{"formula": "Ag2CaGeS4", "sg": "I222", "xc": "DFT-r2SCAN", "electron effective mass m* [m_e]": 0.28}
{"formula": "Hg2WO4", "sg": "C2/c", "xc": "r2SCAN+D4", "electron effective mass m* [m_e]": 0.60}
{"formula": "NaBiO2", "sg": "C2/c", "xc": "DFT-PBE", "electron effective mass m* [m_e]": 0.46}
{"formula": "NaMn2AuAs2", "sg": "I4mm", "xc": "r2SCAN+rVV10", "electron effective mass m* [m_e]": 0.73}
{"formula": "MgIn2S4", "sg": "P-3m1", "xc": "r2SCAN+rVV10", "electron effective mass m* [m_e]": 0.21}
{"formula": "Sr3HgTa2O9", "sg": "P-3m1", "xc": "DFT-r2SCAN", "electron effective mass m* [m_e]": 0.70}
{"formula": "PbHgBr4", "sg": "C2/m", "xc": "DFT-r2SCAN", "electron effective mass m* [m_e]": 0.56}
{"formula": "Li2Mg4O5", "sg": "R-3m", "xc": "DFT-r2SCAN", "electron effective mass m* [m_e]": 0.43}
{"formula": "ReSeS", "sg": "P-1", "xc": "r2SCAN+rVV10", "electron effective mass m* [m_e]": 0.78}
{"formula": "chalcopyrite CdGeAs2", "sg": "I-42d", "xc": "r2SCAN+D4", "electron effective mass m* [m_e]": 0.03, "experiment": "electron mass = 0.02 m_e"}
{"formula": "Li3MnCuAs2", "sg": "P63mc", "xc": "DFT-r2SCAN", "electron effective mass m* [m_e]": 0.88}
{"formula": "Sr3BiBr3", "sg": "Pm-3m", "xc": "r2SCAN+rVV10", "electron effective mass m* [m_e]": 0.49}